Calculated properties

Al4Au3ZnMg2Sr2 [Cm, no. 8] by r2SCAN meta-GGA -> enthalpy of formation -0.54 eV atom⁻¹
CuCoY2 [P4/mmm, no. 123] by DFT (PBEsol) (remark: not the ground state) -> enthalpy of formation -0.16 eV atom⁻¹
ferroelectric perovskite TiCdO3 [Pna21, no. 33] by DFT (PBEsol) -> enthalpy of formation -2.34 eV atom⁻¹; vs experiment: TiCdO3 (R-3): formation enthalpy -1231 kJ/mol (298 K, Barin's thermochemical tables)
Ga2CuTi [Cmcm, no. 63] by PET-MAD-S 1.6 (machine-learned potential) -> enthalpy of formation -0.29 eV atom⁻¹